olivine-type LiNiPO₄ by r²SCAN+U, harmonic (remark: with Born charges and ε∞ in PBEsol+U) -> NAC-corrected ω_max at Γ 1172 cm-1
Al1 F6 Na3 [P2₁/c, monoclinic] by BLYP -> average volume per atom 12.5 Å3/atom [lab value: volume = 11.74 Å³/atom (diffraction)]
Eu1 P2 Zn2 [P-3m1, trigonal] by r²SCAN0 -> formation enthalpy -0.90 eV per atom
B32 LiIn by rev-vdW-DF2 -> isotropic modulus of rigidity 9.42 GPa, isotropic Young's modulus 25.9 GPa, Poisson's ratio of a randomly oriented polycrystal 0.375, second-order elastic constant C11 36.0 GPa, second-order elastic constant C12 33.7 GPa, second-order elastic constant C13 33.7 GPa [lab value: C11 = 55.89 GPa (single crystal, 293 K, ultrasonic), C12 = 41.69 GPa (single crystal, 293 K, ultrasonic)]